* AlGa5N6 (Pmm2, #25), neutral O interstitial, simulation box of 48 atoms: r2SCAN+rVV10 calculated maximum bandgap in the neighbourhood of the Fermi energy 2.413 eV, calculated gap between the highest occupied and lowest unoccupied levels 2.413 eV
* AlGaZr4 (P4/mcc, #124), neutral Zr antisite on the Al site, vs. pure elements, 24 atoms/cell: DFT (r2SCAN) E_f 1.75 eV
* La4HfAs5 (I4), (100) surface, 18.8 Å film: DFT (r2SCAN) work function 3.14 eV
* Br2Cl4Rb2Zr (C2/m, #12): PET-OMAD-S+D3(BJ) (machine-learned potential) (remark: doubtful) E_form -2.04 eV per atom
* PbSe5Sn4 (C2/m, #12): DFT (r2SCAN) a-axis length 14.19 Å, lattice parameter b 4.277 Å, unit-cell parameter c 10.48 Å, calculated density 6.459 g/cm^3, average nearest-neighbour interatomic distance 3.001 Å, conventional unit-cell parameter β 119.5 deg
* Ca2Cu7Al3 (P2/m), Hg substituting for Al (next to 2 Al and 6 Cu), 1 in 6: DFT (r2SCAN) substitutional energy 0.56 eV
* GaNTi2 MAX phase, (10-10)-oriented surface, d_slab = 10.3 Å: DFT (PBEsol) density of states within about 0.2 eV of the Fermi energy 0.733 states/eV per atom
* Co3Cu3Ni (R3m, #160), Mn on the Co site (site 3 of 3), x_Mn = 16.7%: DFT (r2SCAN) density of states within about 0.4 eV of the Fermi energy 0.738 states/eV per atom, DOS spin polarization near EF -59.06 %, total spin moment per cell 13.25 Bohr magnetons, maximum local spin moment 2.997 Bohr magnetons
* C7Ta5Ti2 (R-3m, #166): TM density of states within about 0.4 eV of the Fermi energy 0.297 states/eV per atom
* VPt2Se4Te2 (C2/m): r2SCAN+D3(BJ)-ATM density of states within about 0.4 eV of the Fermi energy 0.380 states/eV per atom, DOS spin polarization near EF 35.72 %, maximum local spin moment 1.774 Bohr magnetons
* PdAl (P213), Ge substituting for Al, 1 in 16: DFT (PBEsol) (remark: doubtful) substitutional energy 0.71 eV
* rubidium manganese bromide (P6_3/mmc, #194): DFT (PBEsol) (remark: not the ground state) atomic volume 30.3 Å³/atom; vs observed: volume 31.43 Å³/atom (diffraction)
* mitrofanovite Pt3Te4, Co on the Pt site (next to 3 Pt and 3 Te), 1/12 substitution: DFT (PBEsol) density of states within about 0.4 eV of the Fermi energy 0.392 states/eV per atom
* Ni5Pd2Pt2 (C2/m, #12), (100)-oriented surface, d_slab = 20.8 Å: DFT (r2SCAN) density of states within about 0.2 eV of the Fermi energy 1.046 states/eV per atom, DOS spin polarization near EF -75.04 %, maximum local spin moment 1.003 Bohr magnetons
* Zn2Si2As3Sb (C2), Ge substituting for Sb, 1 in 4: DFT (r2SCAN) a-axis length 12.47 Å, lattice parameter b 5.684 Å, unit-cell parameter c 5.693 Å, ⟨d⟩ from the doped site to its 4 NNs 2.416 Å, per-atom volume change ΔV/V0 -1.436 %
* GeS3Se5Sn3 (Pm, #6), Ta on the Sn site (next to 2 S and 4 Se), 1/6 substitution: r2SCAN+D3(BJ) a-axis length 6.413 Å, lattice parameter b 3.712 Å, unit-cell parameter c 12.22 Å, ⟨d⟩ from the doped site to its 6 NNs 2.560 Å, per-atom volume change ΔV/V0 -0.251 %